DFT results

crystal, space group, observed, theory, remark, formation energy [eV per atom]
Bi4O3S3, "C2, No. 5", -, PBE+D3, doubtful: it includes the strain energy of another functional's geometry, -0.75
Zr2TiS6, C2/m, -, rev-vdW-DF2, -, -1.61
TeMoO6, "I4/m, No. 87", -, PW91, doubtful: it includes the strain energy of another functional's geometry, -1.35
NaCuTiN2, "P-4m2, No. 115", -, PET-MAD-S 1.6 (machine-learned potential), -, -0.68
cobalt monosilicide, "Fm-3m, No. 225", CoSi (P213): formation enthalpy -0.5198 eV/atom, SevenNet-l3i5 (machine-learned potential), -, 0.06
Ni3Ag, "Cmmm, No. 65", -, DFT (PBEsol), -, 0.23
SnCdO2, "P4mm, No. 99", -, PBE+D3(BJ), -, -1.02
SrCr2F8, C2/m, -, PBE+U, -, -3.14
disodium tellurite, "Pma2, No. 28", Na2TeO3 (P21/c): formation enthalpy -1003 kJ/mol, rev-vdW-DF2, -, -1.57
Sr2ZrSnO6, "P4mm, No. 99", -, MACE-MPA-0+D3(BJ) (machine-learned potential), -, -2.95
ordered Mg0.25Cd0.75O, "P3m1, No. 156", -, DFT (PBE), doubtful: it includes the strain energy of another functional's geometry, -1.28
CaTaNb2O6, "Amm2, No. 38", -, DFT (PBEsol), -, -2.38
silver aluminium telluride, "Amm2, No. 38", -, r2SCAN+rVV10, doubtful: it includes the strain energy of another functional's geometry, -0.15
Rb3NbTe4, I-42m, -, DFT (PBE), -, -0.73
SnGe, F222, -, LAK, doubtful: it includes the strain energy of another functional's geometry, 0.46
In3PAs2, "Imm2, No. 44", -, DFT (PBEsol), -, -0.20
In2PbHfO4, "P-3m1, No. 164", -, RPBE, doubtful: it includes the strain energy of another functional's geometry, -1.53
BiRuTi2O6, "R3, No. 146", -, SCAN, doubtful: it includes the strain energy of another functional's geometry, -2.14
lithium aluminum disulfide, "R3m, No. 160", -, LAK, -, -1.36
Li2Mn2PAs, "P4mm, No. 99", -, DFT (PBEsol), -, -0.54
MgAuGa, "I-4m2, No. 119", -, DFT (PBEsol), -, -0.10
Nb5As4, "I4/m, No. 87", -, SCAN, doubtful: it includes the strain energy of another functional's geometry, -0.69
ordered TiSi0.5Ge0.5, "Pmmm, No. 47", -, TPSS, doubtful: it includes the strain energy of another functional's geometry, -0.56
ScBN2, "P-6m2, No. 187", -, DFT-LDA, -, 0.07
ZnWO4, P2/c, "formation enthalpy -293 kcal/mol, or -2.12 eV/atom (298 K)", r2SCAN meta-GGA, doubtful: it includes the strain energy of another functional's geometry, -2.14
Mn4B6O15, "P1, No. 1", -, PBE+U, -, -2.48
beta-quartz GeO2, P6222, "GeO2 (P3121): formation enthalpy -554.6 kJ/mol (at 298 K, by fluorine reaction calorimetry)", DFT-LDA, -, -1.85
beta-diniobium nitride, -, "formation enthalpy -255.6 kJ/mol (298.15 K, combustion bomb calorimetry)", DFT (PBEsol), -, -1.10
RuFe2Pd, "P4/mmm, No. 123", -, AM05, doubtful: it includes the strain energy of another functional's geometry, 0.18
InGa2AlO6, Cm, -, DFT (PBEsol), -, -2.14
ordered Ga0.5In0.5N, "C2/m, No. 12", -, PET-OMAD-S (machine-learned potential), -, 0.06
ordered Si0.5Ge2.5P4, "Cc, No. 9", -, DFT (PBE), doubtful: it includes the strain energy of another functional's geometry, 0.12